DFT results

When unstrained ZrN (Fm-3m) is measured, the density is 7.35 g/cm³ (theoretical full density). Within DFT (PBEsol), rock-salt ZrN (Fm-3m) (-0.8% uniaxial strain along [110]) is found to have a mass per unit volume of 7.433 g/cc, an average nearest-neighbour interatomic distance of 2.272 Å, a shortest center-to-vertex distance in the N coordination polyhedron of 2.272 Å, a distance from N to its farthest first-shell neighbor of 2.278 Å and a mean transverse strain ε_trans of 0.239 %.
KScPb2O6 (Amm2) (at 12 GPa) was studied in DFT (r2SCAN), where its average volume per atom equals 13.8 Å^3/atom.
Within PET-MAD-S 1.6 (machine-learned potential), Hf2ZrTaSi4 (Pmm2) is found to have an average volume per atom of 17.3 Å^3/atom.
In experiments on unstrained SnO (P4/nmm), the smallest direct gap is 2.27 eV. alpha-SnO (P4/nmm) (+1.6% uniaxial deformation along [001]) was studied in LDA (VWN) (remark: doubtful: the gap is so narrow that the bands may be crossed or inverted), where its theoretical minimum vertical band gap equals 1.947 eV.
Within DFT (PBE), K2Te (Fm-3m) (+1% biaxial strain in the (110) plane) is found to have a strain energy of 0.665 meV/atom and an avg. in-plane stress (+ = tension) of 0.230 GPa.
Within DFT (PBEsol), W2O3Te3 (Cmm2) (at 4 GPa) is found to have an average volume per atom of 23.6 Å^3/atom.
ordered CuMnAs0.5Sb0.5 (P21/m) was studied in SevenNet-0 (machine-learned potential) (remark: without LO-TO splitting), where its ω_max(Γ) equals 220 1/cm.
Within DFT (PBE), GeHf3O8 (C2) is found to have a mass per unit volume of 3.651 g/cc, an average nearest-neighbour interatomic distance of 1.862 Å, an a of 8.747 Å, a cell parameter along the b axis of 8.747 Å, a c-axis length of 8.751 Å and a conventional-cell β of 90.04 degrees.
Within DFT (PBE), In2Bi (P6/mmm) is found to have an average v_F of 9.274 10⁵ m/s.
Li2ZrMoO4 (P-6m2) ((0001) biaxial strain, ε = -1.5%) was studied in MACE-MPA-0 (machine-learned potential), where its average volume per atom equals 10.5 Å^3/atom.
Within PET-OMAD-S (machine-learned potential), ordered Si1.5Ge0.5C (Cmc21) is found to have a heat of formation of 0.09 eV/atom.
Within PET-MAD-S 1.6 (machine-learned potential), Zr2P2S (P63/mmc) (remark: doubtful: it relaxed to a cell whose proportions differ from the given one's by over 8%) is found to have a C11 of 70.15 GPa, a C12 of 134.0 GPa, a C13 of 65.55 GPa, a C33 of 117.2 GPa and a C44 of 6.95 GPa.
In the lab, CuGaTe2 (chalcopyrite, I-42d) shows a bulk modulus of 44 GPa. CuGaTe2 (I41/amd) was studied in DFT (PBEsol), where its bulk modulus equals 70 GPa.
Measurements on Y2O3 (Ia-3) find a bulk modulus of 147 GPa (C-type cubic bixbyite, powder, high-pressure XRD). cubic Y2O3 (Ia-3) was studied in r²SCAN+D3(BJ), where its bulk modulus equals 152 GPa.
Within MS2, CdInAlO4 (Imma) is found to have a theoretical minimum vertical band gap of 1.528 eV.
In the lab, CaMgC2O6 (R-3) shows a highest zone-centre phonon of 1441 cm⁻¹ (295 K, Raman). dolomite CaMgC2O6 (R-3) was studied in DFT (PBEsol) (remark: without LO-TO splitting), where its ω_max(Γ) equals 1442 1/cm.